Simulation summary

We ran DFT (PBE) on an ultrathin sheet of WS2 and found that its avg. NN distance rNN is 2.420 Å, its z_max − z_min of the atomic positions is 3.143 Å, its cell length a is 3.187 Å and its average distance from the W site to its 6 nearest neighbors is 2.420 Å.

We ran DFT (PBEsol) on Sc2AlInN4 (Imma) (Imma atomic arrangement with 46% mixed pairs) and found that its volume is 10.9 A^3/atom.

Experiment gives VMoO5 (P4/n) a volume of 13.30 Å³/atom (diffraction). We ran CHGNet 0.3.0 (machine-learned potential) on VMoO5 (Amm2) and found that its volume is 13.2 A^3/atom.

We ran DFT (PBEsol) on GaAl3As4 (Cc) and found that its ΔE relative to the Cm ordered structure (42% unlike pairs) is -0.006 meV/atom.

We ran DFT (PBEsol) on SiSn (Cm) ((100) biaxial strain, ε = +1%) and found that its cell length a is 13.98 Å, its unit-cell parameter b is 4.257 Å, its c is 7.412 Å, its crystallographic density Dx is 4.488 g/cm³, its avg. NN distance rNN is 2.490 Å and its minimum first-shell coordination distance d_min of Si is 2.358 Å.

We ran DFT (PBEsol) on tetragonal PbTiO3 (P4mm) (+0.8% uniaxial strain along [110]) (remark: doubtful) and found that its CBM effective mass is 0.80 m_0.

Experiment gives TiO2 (anatase, I41/amd) a hole mass of 0.8 m_e (298 K). When fluorite TiO2 (Fm-3m) is calculated with DFT (PBEsol), the mh* (harmonic average over directions) is 0.572 m_0.

When In3GaAs2Bi2 (P-4m2) is calculated with DFT (PBE), the volume is 33.1 A^3/atom.

We ran bond-order (force field) on Cd4Se3Te (P3m1) ((0001) biaxial strain, ε = +2.4%) and found that its volume is 29.9 A^3/atom.

We ran MACE-MPA-0 (machine-learned potential) on Li6MgO4 (P63mc) and found that its bulk modulus K is 81 GPa.

When Hf5Al2C3 (R-3m) (using the Ti5Al2C3 cell parameters) is calculated with DFT (PBEsol), the average DOS within approximately ±0.2 eV of the Fermi level is 0.303 states/eV per atom.

We ran GLLB-SC on RbAu3Se2 (P-3m1) (+1.5% [0001] uniaxial strain) and found that its calculated Eg^dir is 3.773 eV.

Experimentally, Ba2CoMoO6 (Fm-3m) has an ordered moment of 2 μB (for Co, 4 K, neutron diffraction). When double perovskite Ba2CoMoO6 is calculated with LAK, the average DOS within approximately ±0.2 eV of the Fermi level is 0.487 states/eV per atom, the spin polarisation near the Fermi level is -100 % and the max. atomic spin moment ms is 2.750 μ_B.

When CeMg2Si2-type BaPd2As2 is calculated with PET-OMat-S (machine-learned potential) (remark: doubtful: it relaxed to a cell whose proportions differ from the given one's by over 8%; without LO-TO splitting), the ω_max(Γ) is 209 cm⁻¹.

When Pb3GeSn2 (P3m1) is calculated with PET-OMat-S (machine-learned potential) (remark: without LO-TO splitting), the ω_max(Γ) is 185 cm⁻¹.

When Ga3In2P5 (R3m) is calculated with DFT (PBE), the E_form is -0.31 eV/atom.